Simulation summary

[PBE] Cs₂Mn₃Cl₁₂ (cesium manganese chloride) in #115: net moment = 0.69 μB per atom
[r2SCAN] C₃N in #166: energy of formation = 0.24 eV per atom
[r2SCAN] Ca4Fe4O11 in P1: net moment = 0.42 μB per atom
[r2SCAN+rVV10] Cs₃Ni₂O₄ (cesium nickel oxide) in #63: volume = 19.1 Å³ per atom
[r2SCAN] Mn3Ni in Fm-3m: largest atomic moment = 3.71 μB, magnetisation = 1.03 T, size of the spin polarisation at Fermi level = 10 %, lead of parallel spins over the best other order = -119 meV per magnetic atom
[PBE] permingeatite (Cu₃SbSe₄): energy of formation = -0.18 eV per atom [experiment: formation enthalpy = -178.6 kJ/mol (powder, 298 K, EMF)]
[r2SCAN+rVV10] KVF₃ (potassium vanadium fluoride) in #140: energy of formation = -3.13 eV per atom
[PBE] Ce₂Y₃Sb₃ (cerium yttrium antimonide) in #123: density = 6.64 g/cm³, energy above competing phases = -21 meV/atom, cohesive energy = 4.61 eV/atom, states at Fermi level = 1.12 per eV per atom
[PBE] Li₇Sn intermetallic in #166: volume = 18.8 Å³ per atom
[r2SCAN] Li₃SCl in #160: energy of formation = -1.71 eV per atom
[r2SCAN] LuCu₃Se₃ (lutetium copper selenide) in #148: net moment = 0.00 μB per atom
[PBE] CuSe₂S₇ in #5: density = 1.97 g/cm³, energy above competing phases = 60 meV/atom, cohesive energy = 3.00 eV/atom
[r2SCAN] Sr₂Cr₃NiAs₄ (strontium chromium nickel arsenide) in #12: density = 5.67 g/cm³, energy above competing phases = 8 meV/atom, cohesive energy = 3.71 eV/atom, states at Fermi level = 0.45 per eV per atom
[r2SCAN] brownmillerite Sr2In2O5 in Ima2: density = 5.74 g/cm³, energy above competing phases = 47 meV/atom, cohesive energy = 4.87 eV/atom
[r2SCAN+rVV10] MgPdF₆ (magnesium palladium fluoride) in #14: volume = 12.4 Å³ per atom [experiment: MgPdF6 (R-3): volume = 12.06 Å³/atom (diffraction)]
[HSE06] CaLa₂HfO₆ (calcium lanthanum hafnium oxide) in #146: computed least direct gap = 6.23 eV, density = 6.60 g/cm³, energy above competing phases = 27 meV/atom